Simulation summary

## CuMg3Sc4 in Im-3m
DFT-r2SCAN results
magnetic moment per atom: 0.0 μB per atom

## CaO2 (calcium peroxide) in Pa-3
DFT-HSE06 results
computed Eg^dir: 5.73 eV

## AcLuO3 (100) surface in Pnma
DFT-r2SCAN results
IP: 5.2 eV

## CuMg3V16O36 in P1
r2SCAN+U results
E_form: -2.4 eV atom⁻¹

## Zr2RuAl3 in P63/mmc, (10-10) surface
DFT-r2SCAN results
WF: 3.7 eV

## Ga6Gd in P4/nbm
a learned potential, on slabs that it relaxed and DFT didn't results
area-weighted surface energy of the Wulff shape (MLIP-relaxed slabs, no DFT relaxation): 1.067 J m⁻²
Wulff area fraction of the main facet family from slabs relaxed with a machine-learning potential but not with DFT: 41 %
Wulff shape flatness (MLIP-relaxed slabs, no DFT relaxation): 1
elongation of the Wulff polyhedron based on surface slabs relaxed by a machine-learned force field instead of DFT: 1.19
Wulff shape sphericity (MLIP-relaxed slabs, no DFT relaxation): 0.96

## Bi24PtS48Sb7 (010) surface in P1
r2SCAN+rVV10 results
surface formation energy: 0.3 J m⁻²

## Sc2Si2O7 (scandium disilicate) in P2_1/c
DFT-r2SCAN results
magnetic moment per atom: 0.0 μB per atom

## Na3RbTl in Cmmm
r2SCAN+rVV10 results
formation energy E_f of the most favorable swap defect between two different elements: 0.19 eV

## GaNTi3 in Cmcm
DFT-r2SCAN results
E_form: -1.2 eV atom⁻¹

## Bi2Te3 in C2/m
r2SCAN+rVV10 results
atomic volume: 35 Å³/atom
observed: Bi2Te3 (R-3m): volume = 33.95 Å³/atom (diffraction)

## Pt3Sb4Sn2 (20-1) surface in Pm
DFT-PBEsol results
surface formation energy: 0.9 J m⁻²

## Ca5Pb3 in P63/mcm
DFT-r2SCAN results
formation energy E_f of the most favorable swap defect between two different elements: 1.37 eV

## Mg3BN3 (magnesium boron nitride) in P6_3/mmc
DFT-r2SCAN results
E_form: -1.1 eV atom⁻¹

## Al6MoTi in P4/mmm
DFT-PBEsol results
crystallographic density Dx: 4.21 g/cm³
energy relative to the most stable decomposition products: 4 meV per atom
density of states at the Fermi energy: 0.35 per eV per atom

## BLiS3Sr in Pnma
DFT-r2SCAN results
energy of the next band above the CBM at the same k-point, relative to the CBM: 0.50 eV
minimum VB1–VB2 splitting over states near the VBM: 0.00 eV
minimum eigenvalue of the hole effective-mass tensor: 0.68 m₀
effective hole mass mh* along the direction of largest mass: 6.62 m₀
magnitude of the exchange splitting of the valence band edge: 0.00 eV
vertical energy spacing from the valence band edge to the next band below: 0.05 eV

## HfSeTa in P4/nmm
optB86b-vdW results
E_form: -0.4 eV atom⁻¹

## MgRh3 in Imm2
DFT-PBEsol results
compression modulus: 209 GPa

## GeInTe3 in P-31m
r2SCAN+rVV10 results
magnetic moment per atom: 0.0 μB per atom

## InSbSe in Pnma
DFT-r2SCAN results
E_form: -0.5 eV atom⁻¹

## ReTa3 (110) surface in Fm-3m
DFT-r2SCAN results
surface formation energy: 2.9 J m⁻²

## Ti3W (001) surface in P2_1/m
DFT-r2SCAN results
remark: on (001), O next to Ti, H to Ti and W
activation barrier Ea for H2O(ads) dissociation calculated with the r2SCAN functional: 0.24 eV
adsorption energy ΔE_ads of H2O dissociated into neighboring fragments, calculated with r2SCAN: -2.64 eV
r2SCAN TS energy for H2O dissociation relative to the gas-phase molecule and clean surface: -0.617 eV

## BiInTe2 in R-3m
r2SCAN+rVV10 results
compression modulus: 37 GPa

## ScTi2N3 in C2/m
DFT-r2SCAN results
atomic volume: 10 Å³/atom

## BeGeP2 in I-42d
DFT-HSE06 results
Nv*K* for holes (HSE06): 1.7
smallest eigenvalue of the HSE06 hole effective mass tensor: 0.42 m₀
HSE06 hole effective mass along the heaviest direction: 0.47 m₀
smallest HSE06 direct gap between the top two valence bands near the band edge: 0.02 eV
assured hole complexity factor calculated with the HSE06 hybrid functional: 1.7
assured m*_DOS,h (HSE06): 0.62 m₀

## HgMg2S4Zn in I-42m
DFT-r2SCAN results
crystallographic density Dx: 4.07 g/cm³
energy relative to the most stable decomposition products: 29 meV per atom
cohesive energy per atom: 3.26 eV atom⁻¹

## B6Mn5 in Cmmm
r2SCAN+rVV10 results
magnetic moment per atom: 1.0 μB per atom

## LiYGe in P-62m
DFT-PBEsol results
crystallographic density Dx: 4.71 g/cm³
energy relative to the most stable decomposition products: -76 meV per atom
density of states at the Fermi energy: 0.07 per eV per atom

## MgO48Ti16Zn15 in R3
HSEsol results
crystallographic density Dx: 5.29 g/cm³
energy relative to the most stable decomposition products: 40 meV per atom

## As3SbTe6 in Cm
r2SCANh results
atomic volume: 32 Å³/atom

## InS2Y4 in Cmcm
DFT-r2SCAN results
magnetic moment per atom: 0.0 μB per atom

## Cu2InO4 in C2/m, neutral O-site vacancy (V(O)), oxygen chemical potential at its upper limit
DFT-r2SCAN results
defect formation energy: 0.7 eV